Calculated properties

Calculations on SiC in P-6m2 with DFT-PBEsol yield an atomic volume of 10.9 Å³ per atom. In the lab, SiC (R3m) shows a volume of 10.33 Å³/atom (diffraction).

With SevenNet-l3i5 (machine-learned potential), we obtain for orthorhombic RuFe intermetallic in Cmmm, No. 65 a lowest ω_opt(Γ) (< 0 if imaginary) of -88.79 cm-1.

With RPBE, we obtain for rhombohedral scandium indium oxide (ScInO3) in R3c, No. 161 (+1% biaxial strain in the (10-10) plane) a calculated E_gap of 2.44 eV.

Calculations on cubic bismuth chloride (BiCl3) in Pm-3m, No. 221 (-1% biaxial strain in the (001) plane) with PET-MAD-S 1.6 (machine-learned potential) yield a strain energy per atom of 2.381 meV atom⁻¹ and a mean in-plane stress σ_∥ (positive = tensile) of -0.996 GPa.

Calculations on LiMoN2 in R-3m (on the lattice of LiMoO2) with DFT (r2SCAN) yield a ⟨d_NN⟩ of 2.063 Å and an average N-site bond length (6 nearest neighbors) of 2.088 Å.

With vdW-DF-cx, we obtain for Ni2TlS2 in I4/mmm (remark: doubtful: it includes the strain energy of another functional's geometry) a ΔE_f of -0.46 eV atom⁻¹.

With DFT-PBEsol, we obtain for HfZrTi2O8 in C222 (+1.5% biaxial strain in the (001) plane) a length of lattice vector a of 5.573 Å, a length of lattice vector b of 10.24 Å, a lattice parameter c of 5.393 Å, a ρ of 5.326 g/cc, a ⟨d_NN⟩ of 1.987 Å and a smallest first-neighbour distance of titanium of 1.978 Å.

Calculations on monoclinic hafnium sulfide (HfS3) in P21/m, No. 11 (+4.5% biaxial strain in the (001) plane, other dimensions held) with LDA (VWN) yield a calculated minimum direct energy gap of 1.091 eV. As measured, HfS3 (monoclinic ZrSe3-type, P21/m) has a smallest direct gap of 2.3 eV (nanostructure, UV-vis-NIR absorption).

With DFT-PBEsol, we obtain for tetragonal yttrium scandium nitride (YScN2) in P4/mmm, No. 123 (-4.5% uniaxial strain along [100]) (remark: without LO-TO splitting) a maximum zone-center phonon frequency (no LO-TO splitting) of 519 cm-1.

Calculations on tetragonal cobalt silver palladium silicide (Co2AgPd2Si5) in P4mm, No. 99 with DFT-PBEsol yield an atomic volume of 13.0 Å³ per atom.

With DFT-PBE, we obtain for hexagonal palladium cobalt ruthenium germanide (PdCo2RuGe2) in P-6m2, No. 187 (at 20 GPa) (remark: doubtful) a DOS near E_F (about ±0.2 eV) of 0.789 states/eV per atom and a largest single-site spin moment (m_max) of 0.002 μB.

Calculations on tetragonal ordered Hf0.5Ti0.5O2 in I41/amd, No. 141 with DFT-PBEsol yield a ρ of 6.713 g/cc, a ⟨d_NN⟩ of 1.845 Å, a length of lattice vector a of 6.737 Å, a lattice parameter c of 6.330 Å and an average Ti-site bond length (4 nearest neighbors) of 1.796 Å. Experimentally, Hf0.5Ti0.5O2 (Pbcn) has a density of 7.21 g/cm³.

Calculations on cubic Laves phase ZrZn2 with PET-OMat-S (machine-learned potential) yield a lowest ω_opt(Γ) (< 0 if imaginary) of 101.3 cm-1.

With DFT-PBEsol, we obtain for monoclinic Fe3CoS2Se2 in Pm, No. 6 a length of lattice vector a of 5.119 Å, a length of lattice vector b of 3.295 Å, a lattice parameter c of 6.275 Å, a ρ of 7.134 g/cc, a ⟨d_NN⟩ of 2.196 Å and a β angle of the conventional unit cell of 99.50 °.

Calculations on InGaN2 in P3m1 with DFT-PBEsol (remark: without LO-TO splitting) yield a maximum zone-center phonon frequency (no LO-TO splitting) of 646 cm-1.

Calculations on rhombohedral zirconium rhodium aluminum antimonide (Zr2Rh4AlSb) in R-3m, No. 166 (+1% biaxial strain in the (0001) plane) with DFT-PBEsol yield a calculated E_gap of 0.00 eV.

With DFT (r2SCAN), we obtain for monoclinic lutetium yttrium tantalum oxide (LuYTa2O8) in C2, No. 5 (remark: doubtful) an average electron effective mass of 1.47 m_e.

Calculations on hexagonal LiAlPI in P63mc, No. 186 (-2% biaxial strain in the (0001) plane) with DFT-PBEsol (remark: doubtful) yield a DOS near E_F (about ±0.2 eV) of 0.158 states/eV per atom.

Calculations on a freestanding sheet of ordered GaSe0.5S0.5 (+2% uniaxial strain along a shortest lattice vector, other dimensions held) with PW91 (remark: doubtful) yield an electron affinity χ of 4.14 eV.

Calculations on tetragonal ordered Mg0.25Zn0.75O in I-42m, No. 121 (+0.75% biaxial strain in the (001) plane) with HSE06@PBE yield a calculated E_gap of 2.95 eV. In experiments on Mg0.25Zn0.75O (alloy, wurtzite, P63mc), the band gap is 3.8 eV (film, 300 K, optical absorption).

Calculations on α-BiFeO3 (+0.75% biaxial strain in the (0001) plane) with DFT-PBEsol yield a calculated minimum direct energy gap of 0.852 eV.

Calculations on trigonal Si3Ge2Sn in P3m1, No. 156 (-1.2% biaxial strain in the (10-10) plane) with GFN1-xTB (tight binding) yield a strain energy per atom of 2.861 meV atom⁻¹ and a mean in-plane stress σ_∥ (positive = tensile) of -1.583 GPa.

With DFT-PBEsol, we obtain for orthorhombic ordered SrHf0.5Ti0.5O3 in Amm2, No. 38 a hole effective mass m_h* harmonically averaged over directions of 1.377 m_e.

With DFT-PBE, we obtain for trigonal BaSi2 in P-3m1, No. 164 (-4.5% biaxial strain in the (0001) plane) a length of lattice vector a of 3.887 Å, a lattice parameter c of 5.530 Å, a ρ of 4.441 g/cc, a ⟨d_NN⟩ of 2.670 Å, a smallest first-neighbour distance of silicon of 2.366 Å and a largest Si–ligand distance in the first coordination shell of 2.366 Å. Measurements on BaSi2 (high-pressure form, EuGe2 type, P-3m1) find a density of 4.26 g/cm³. Measurements on unstrained BaSi2 (P-3m1) find a = 4.061, c = 5.293 Å (polycrystal, powder XRD).